Computed values

MgGa₂TiO₆ in P2/c, No. 13; r²SCAN+rVV10; volume: 10.4 Å³ per atom
Ta₂Mn₃Fe in Amm2, No. 38; r2SCAN; volume: 13.6 Å³ per atom
gamma-Si3N4 in Fd-3m; r2SCAN; volume: 8.2 Å³ per atom [observed: Si3N4 (P63/m): volume 10.39 Å³/atom (200 K, diffraction)]
delafossite CuTaN2 in R-3m, no spin; r2SCAN; volume: 12.4 Å³ per atom [observed: CuTaN2 (R-3m): volume 12.38 Å³/atom (293 K, diffraction)]